Calculated properties

At the DFT-PBE level, Cd$_{3}$SSe$_{2}$ (Imm2) (remark: without LO-TO splitting) shows an ω$_{max}$(Γ) of 253 cm^-1.
At the DFT-PBEsol level, BaS$_{3}$Ti (R3m) (remark: without LO-TO splitting) shows an ω$_{max}$(Γ) of 346 cm^-1. Experimentally, BaS3Ti (hexagonal room-temperature phase, P63cm) has a highest zone-centre phonon of 385 cm⁻¹ (300 K, polarized Raman).
According to DFT (r2SCAN), Ni$_{3}$Sb (Pm$\bar{3}$m) (remark: without LO-TO splitting) has an ω$_{max}$(Γ) of 249 cm^-1.
At the DFT-PBE level, WC-type AsTa (remark: without LO-TO splitting) shows an ω$_{max}$(Γ) of 241 cm^-1. In the lab, AsTa (non-centrosymmetric body-centred tetragonal, I41md) shows a highest zone-centre phonon of 260.9 cm⁻¹ (single crystal, 300 K, polarized Raman scattering).